Computed values

At the PET-OMat-S+D3(BJ) (machine-learned potential) level, In$_3$Se$_2$S in P3m1 (remark: without LO-TO splitting) shows a maximum zone-center phonon frequency (no LO-TO splitting) of 268 cm⁻¹.
At the GGA-PBEsol level, scandium oxide (Sc$_2$O$_3$) in R3m (remark: without LO-TO splitting) shows a maximum zone-center phonon frequency (no LO-TO splitting) of 620 cm⁻¹. Experiment gives Sc2O3 (Ia-3) a highest zone-centre phonon of 669 cm⁻¹ (powder, Raman).
At the GGA-PBEsol level, the Sc-Zn-Al compound Sc$_2$ZnAl in P4/mmm (remark: without LO-TO splitting) shows a maximum zone-center phonon frequency (no LO-TO splitting) of 279 cm⁻¹.
At the PET-OMat-S (machine-learned potential) level, the Lu-Pt compound LuPt$_5$ in P6/mmm (remark: without LO-TO splitting) shows a maximum zone-center phonon frequency (no LO-TO splitting) of 246 cm⁻¹.
At the GGA-PBEsol level, MgLa4Ag2Zn in R-3m (remark: without LO-TO splitting) shows a maximum zone-center phonon frequency (no LO-TO splitting) of 197 cm⁻¹.
At the MACE-MPA-0 (machine-learned potential) level, the Ca-Ni-Cd-Ga compound Ca$_2$NiCd$_3$Ga$_4$ in P$\bar{4}$m2 (remark: without LO-TO splitting) shows a maximum zone-center phonon frequency (no LO-TO splitting) of 202 cm⁻¹.
At the vdW-DF-cx level, potassium indium hydride (K$_2$InH$_5$) in P4/mmm (remark: without LO-TO splitting) shows a maximum zone-center phonon frequency (no LO-TO splitting) of 1388 cm⁻¹.
At the r²SCAN level, the Hf-Fe-Rh compound Hf$_4$Fe$_3$Rh in P4/mmm (remark: without LO-TO splitting) shows a maximum zone-center phonon frequency (no LO-TO splitting) of 233 cm⁻¹.
At the EAM (force field) level, the Mg-Pt-Pd-Au compound Mg$_4$Pt$_2$PdAu in R$\bar{3}$m (remark: without LO-TO splitting) shows a maximum zone-center phonon frequency (no LO-TO splitting) of 302 cm⁻¹.
According to MACE-MPA-0 (machine-learned potential), K$_2$FeO$_2$F$_4$ in C2/m (remark: doubtful: it relaxed to a cell whose proportions differ from the given one's by over 8%; without LO-TO splitting) has a maximum zone-center phonon frequency (no LO-TO splitting) of 450 cm⁻¹.
At the EAM (force field) level, the Pd-Au compound Pd$_3$Au$_4$ in Immm (remark: without LO-TO splitting) shows a maximum zone-center phonon frequency (no LO-TO splitting) of 161 cm⁻¹.
According to MACE-MPA-0+D3(BJ) (machine-learned potential), AlInSi$_2$O$_6$ in P312 (remark: without LO-TO splitting) has a maximum zone-center phonon frequency (no LO-TO splitting) of 809 cm⁻¹.
At the MEAM (force field) level, FeNi5 in Cmmm (remark: without LO-TO splitting) shows a maximum zone-center phonon frequency (no LO-TO splitting) of 309 cm⁻¹.
According to PET-MAD-S 1.6 (machine-learned potential), titanium niobium aluminum nitride (Ti$_3$NbAl$_2$N$_2$) in P3m1 (remark: without LO-TO splitting) has a maximum zone-center phonon frequency (no LO-TO splitting) of 597 cm⁻¹.
According to GFN1-xTB (tight binding), Pb5Se4Te in P-6m2 (remark: without LO-TO splitting) has a maximum zone-center phonon frequency (no LO-TO splitting) of 188 cm⁻¹.
At the PET-OMat-S (machine-learned potential) level, CdZnTe2 in R3m (-2% biaxial strain in the (0001) plane) (remark: without LO-TO splitting) shows a maximum zone-center phonon frequency (no LO-TO splitting) of 168 cm⁻¹.
According to SevenNet-l3i5 (machine-learned potential), zirconium platinum selenide (Zr$_6$PtSe$_2$) in P$\bar{6}$2m (remark: without LO-TO splitting) has a maximum zone-center phonon frequency (no LO-TO splitting) of 226 cm⁻¹.
According to r2SCAN+D3(BJ), C2H8N4O3 in P21/c (at 1 GPa) (remark: without LO-TO splitting) has a maximum zone-center phonon frequency (no LO-TO splitting) of 3527 cm⁻¹.
At the PET-MAD-S 1.6 (machine-learned potential) level, calcium indium arsenide (CaIn$_2$As) in P4/mmm (remark: without LO-TO splitting) shows a maximum zone-center phonon frequency (no LO-TO splitting) of 183 cm⁻¹.
At the PET-MAD-S 1.6 (machine-learned potential) level, TiNbMo14 in Cmmm (remark: without LO-TO splitting) shows a maximum zone-center phonon frequency (no LO-TO splitting) of 260 cm⁻¹.
According to GGA-PBEsol, the Ru-Cu compound RuCu$_5$ in P4/mmm (remark: without LO-TO splitting) has a maximum zone-center phonon frequency (no LO-TO splitting) of 259 cm⁻¹.
According to r²SCAN, AuGaGeSe$_4$ in I$\bar{4}$ (remark: without LO-TO splitting) has a maximum zone-center phonon frequency (no LO-TO splitting) of 276 cm⁻¹.
At the HSE level, the Ru-Cu-Al compound RuCu$_2$Al$_4$ in Cmmm (remark: without LO-TO splitting) shows a maximum zone-center phonon frequency (no LO-TO splitting) of 377 cm⁻¹.
At the rigid-ion Morse (force field) level, ZnSnO3 in R32 (remark: without LO-TO splitting) shows a maximum zone-center phonon frequency (no LO-TO splitting) of 771 cm⁻¹.
At the PET-OMat-S (machine-learned potential) level, Rh4IrPtAl6 in P4/mmm (remark: without LO-TO splitting) shows a maximum zone-center phonon frequency (no LO-TO splitting) of 406 cm⁻¹.
At the SevenNet-0 (machine-learned potential) level, KBi2NbO6 in C2/m (remark: without LO-TO splitting) shows a maximum zone-center phonon frequency (no LO-TO splitting) of 786 cm⁻¹.
At the SevenNet-l3i5 (machine-learned potential) level, the Ru-Pt-Pd-Ni compound Ru$_3$Pt$_2$PdNi$_6$ in Pmm2 (remark: without LO-TO splitting) shows a maximum zone-center phonon frequency (no LO-TO splitting) of 265 cm⁻¹.
At the rVV10 level, the Mg-Pt-Sn compound MgPt$_5$Sn in P4/mmm (remark: without LO-TO splitting) shows a maximum zone-center phonon frequency (no LO-TO splitting) of 253 cm⁻¹.
At the r²SCAN level, ordered Sn$_{0.5}$Ge$_{0.5}$O$_2$ in Cmmm (remark: without LO-TO splitting) shows a maximum zone-center phonon frequency (no LO-TO splitting) of 808 cm⁻¹.
According to LDA+U, potassium scandium telluride (KScTe$_4$) in P4/nbm (remark: without LO-TO splitting) has a maximum zone-center phonon frequency (no LO-TO splitting) of 211 cm⁻¹.
According to GGA-PBEsol, Zr$_2$N$_2$O in I4/mmm (+3% biaxial strain in the (100) plane) (remark: without LO-TO splitting) has a maximum zone-center phonon frequency (no LO-TO splitting) of 695 cm⁻¹.
According to MACE-MPA-0 (machine-learned potential), ruthenium cobalt nickel germanide (RuCo$_2$NiGe$_4$) in Pm (remark: without LO-TO splitting) has a maximum zone-center phonon frequency (no LO-TO splitting) of 258 cm⁻¹.